{"formula": "NbCd intermetallic", "sg": "Pmma", "xc": "LDA", "calculated VBM–CBM gap [eV]": 0.00}
{"formula": "rhodium silicide RhSi", "sg": "P2₁/c", "case": "-1.5% isotropic strain within the (100) plane", "xc": "PET-OMAD-S (machine-learned potential)", "average volume per atom [A^3/atom]": 12.8, "experimental value": "unstrained RhSi (P21/c): volume 13.04 Å³/atom (diffraction)"}